tetragonal Au$_2$PtZn$_3$ (space group P4/mmm, no. 123), 197Au Mössbauer spectroscopy by DFT-r2SCAN => nuclear quadrupole splitting of Au 0.95 mm/s, main component V$_{zz}$ of the EFG tensor at Au 8.97 ×10²¹ V/m², Au-site field-gradient asymmetry parameter 0.00
monoclinic Cl$_6$LiOs (space group C2/m, no. 12), 189Os Mössbauer spectroscopy by r²SCAN+rVV10 => quadrupole coupling eQV_zz at the Os site -4.00 mm/s, main component V$_{zz}$ of the EFG tensor at Os -5.61 ×10²¹ V/m², Os-site field-gradient asymmetry parameter 0.38
tetragonal Ba$_6$Fe$_8$S$_{15}$ (space group I4/m, no. 87) by r²SCAN shifted to the HSE06 gap => direct-transition absorption coefficient α(589 nm) 13 per μm
orthorhombic Au$_2$Si$_2$Y$_5$ (space group Cmce, no. 64), 197Au Mössbauer spectroscopy by DFT-r2SCAN => nuclear quadrupole splitting of Au -2.18 mm/s, main component V$_{zz}$ of the EFG tensor at Au -19.8 ×10²¹ V/m², Au-site field-gradient asymmetry parameter 0.49
CrNiPt3 (space group Cmcm) by DFT-r2SCAN => Cr-site field-gradient asymmetry parameter 0.73
film of SiTe$_2$ (10$\bar{1}$0) on ZnSe (110) by r²SCAN+rVV10 => shortest interatomic distance across the interface 3.56 Å, dipole-induced potential shift at the interface -0.07 eV
tetragonal Au$_6$CaPd (space group P4/mmm, no. 123) by DFT-r2SCAN => size of the Pd NMR quadrupolar coupling C$_Q$ 6.70 MHz, highest-frequency Pd NQR line 2.01 MHz
Sr6SnO8 (space group Fm-3m), interstitial Sn, in the growth that favours it most by r²SCAN with HSE06 band edges (remark: further charges may be stable) => E$_{form}$ (E$_F$ at midgap) -0.95 eV
tetragonal AlAuNb (space group I4mm, no. 107), 197Au Mössbauer spectroscopy by DFT-r2SCAN => nuclear quadrupole splitting of Au -0.82 mm/s, main component V$_{zz}$ of the EFG tensor at Au -7.75 ×10²¹ V/m², Au-site field-gradient asymmetry parameter 0.00
(100)-oriented monoclinic Ir$_2$O$_{12}$Y$_5$ surface (space group C2/m, no. 12), outermost layer 2 Y, subsurface 2 O, from the bulk band edges by DFT-HSE06 => CBM depth below vacuum 2.44 eV
monoclinic SeTe$_2$Zn$_3$ (space group Cc, no. 9) by r²SCAN+rVV10 => root mean square displacement (RMSD) of Se along the crystallographic a axis at 298 K 0.100 Å, rms vibrational amplitude of Se in the b direction at 298 K 0.099 Å, rms vibrational amplitude of selenium in the c direction at 298 K 0.099 Å
rhombohedral C$_2$EuMgO$_6$ (space group R$\bar{3}$, no. 148) by r²SCAN + SOC => m$_{orb}$(Eu) for M ∥ c -0.007 Bohr magnetons, m$_L$(Eu) with spins along the a direction -0.005 Bohr magnetons
orthorhombic Na$_2$O$_4$S (space group Cmcm, no. 63) by DFT-r2SCAN => root mean square displacement (RMSD) of Na along the crystallographic a axis at 298 K 0.175 Å, rms vibrational amplitude of Na in the b direction at 298 K 0.120 Å, rms vibrational amplitude of sodium in the c direction at 298 K 0.123 Å, root mean square displacement (RMSD) of S along the crystallographic a axis at 298 K 0.088 Å, rms vibrational amplitude of S in the b direction at 298 K 0.091 Å, rms vibrational amplitude of sulfur in the c direction at 298 K 0.094 Å
Y3Co7Al2 (space group R-3m) by r²SCAN + SOC => magnetocrystalline anisotropy energy per unit volume -0.047 MJ/m³, magneto-crystalline anisotropy energy E$_{MCA}$ -0.0076 meV per magnetic atom
Pt3AgZn4 (space group Pmmm) by DFT-r2SCAN => Ag-site field-gradient asymmetry parameter 0.27
triclinic B$_8$Bi$_2$O$_{15}$ (space group P$\bar{1}$, no. 2), CB electrons by HSE06 + SOC (remark: The electrons are so heavy that they may hop rather than move in bands, which the calculation assumes) => Seebeck coefficient at 300 K and a carrier concentration of 1e+18 cm⁻³ -684 μV K⁻¹, Seebeck coefficient at 300 K and a carrier concentration of 1e+19 cm⁻³ -485 μV K⁻¹, Seebeck coefficient at 300 K and a carrier concentration of 1e+20 cm⁻³ -288 μV K⁻¹, Seebeck coefficient at 300 K and a carrier concentration of 1e+21 cm⁻³ -104 μV K⁻¹
Bi2Te2S on In2Se3-tet by r²SCAN+rVV10 with HSE06 band edges => band offset CBM(Bi$_2$Te$_2$S) − CBM(In$_2$Se$_3$-tet) -1.065 eV
film of TiW (100) [bcc (100)] on Sr$_3$GeO (010) by r²SCAN+rVV10 (remark: this method failed a lab check: work of separation) => work of separation per unit area 1.23 J/m2
tetragonal AlFe$_2$Ni$_9$ (space group P4/mmm, no. 123) by r²SCAN + SOC => magnetocrystalline anisotropy energy per unit volume -0.13 MJ/m³, magneto-crystalline anisotropy energy E$_{MCA}$ -0.011 meV per magnetic atom
tetragonal AuBaIn$_2$Sn (space group I4mm, no. 107) by DFT-r2SCAN => main component V$_{zz}$ of the EFG tensor at Au -6.33 ×10²¹ V/m², Au-site field-gradient asymmetry parameter 0.00
trigonal AuLaSb (space group P3m1, no. 156), 197Au Mössbauer spectroscopy by r²SCAN+rVV10 => nuclear quadrupole splitting of Au 0.96 mm/s, main component V$_{zz}$ of the EFG tensor at Au 9.04 ×10²¹ V/m², Au-site field-gradient asymmetry parameter 0.00
monoclinic Li$_4$O$_6$TaV (space group C2, no. 5) by r²SCAN + SOC => orbital moment of V with magnetisation in the [1 −0.13 0.75] direction -0.029 Bohr magnetons, orbital moment of V with magnetisation in the [0.38 1 0.21] direction -0.030 Bohr magnetons
Ca2CoRuO6 (space group P-1) by r²SCAN+U => average atomic basin volume of calcium from Bader analysis 11.5 Å³, average atomic basin volume of cobalt from Bader analysis 7.4 Å³, average atomic basin volume of ruthenium from Bader analysis 9.6 Å³, average atomic basin volume of oxygen from Bader analysis 12.1 Å³
PbTe (110)/MnTe (11$\bar{2}$0) interface by r²SCAN+rVV10 with HSE06 band edges (remark: this method missed its lab check) => band offset VBM(PbTe) − VBM(MnTe) -0.23 eV, band offset CBM(PbTe) − CBM(MnTe) -1.09 eV
BaCeNiSe4 (space group P21/m) by r²SCAN+rVV10 => average atomic basin volume of barium from Bader analysis 26.5 Å³, average atomic basin volume of cerium from Bader analysis 20.1 Å³, average atomic basin volume of nickel from Bader analysis 13.2 Å³, average atomic basin volume of selenium from Bader analysis 30.6 Å³
Ni2IrSi (space group Fmmm) by DFT-r2SCAN => main component V$_{zz}$ of the EFG tensor at Ir -7.92 ×10²¹ V/m², Ir-site field-gradient asymmetry parameter 0.56, size of the Ir NMR quadrupolar coupling C$_Q$ 156 MHz, highest-frequency Ir NQR line 82.0 MHz
α-Al2O3 (space group R-3c), Hf on Al's site by r²SCAN with HSE06 band edges => (0/+) CTL above the VBM 6.82 eV, (0/+) CTL below the CBM 1.28 eV, (−/0) CTL above the VBM 7.61 eV, (−/0) CTL below the CBM 0.49 eV, (2−/−) CTL above the VBM 8.06 eV, (2−/−) CTL below the CBM 0.03 eV
monoclinic O$_{12}$Pa$_2$Y$_5$ (space group C2/m, no. 12) by r²SCAN shifted to the HSE06 gap => direct-transition absorption coefficient α(589 nm) 10 per μm
Gd2GeI2 (space group P-3m1) by r²SCAN + SOC => magnetocrystalline anisotropy energy per unit volume 0.11 MJ/m³, magneto-crystalline anisotropy energy E$_{MCA}$ 0.060 meV per magnetic atom
La4SiSbN (space group Cmcm) by DFT-r2SCAN => Curie point T$_c$ 181 K, magnetic transition temperature from mean-field theory (MFT) 263 K, paramagnetic Curie–Weiss temperature 263 K, magnon energy bandwidth 176 meV
orthorhombic Cu$_2$S$_3$Si (space group Cmc2$_1$, no. 36) by GW (G₀W₀@r²SCAN) => calculated minimum direct band gap 2.70 eV, quasi-particle pole strength at the valence band top 0.72, Z factor at the conduction band edge 0.78, bandgap calculated with spin–orbit coupling (SOC) 2.45 eV, calculated minimum vertical band gap in the presence of SOC 2.67 eV; vs experimental value: Cu2S3Si (Cc): band gap 2.56 eV (powder); Cu2S3Si (phase not stated): band gap 2.56 eV
tetragonal GeHf$_3$O$_8$ (space group I$\bar{4}$2m, no. 121) by DFT-r2SCAN => m* (hole polaron) 6.9 m₀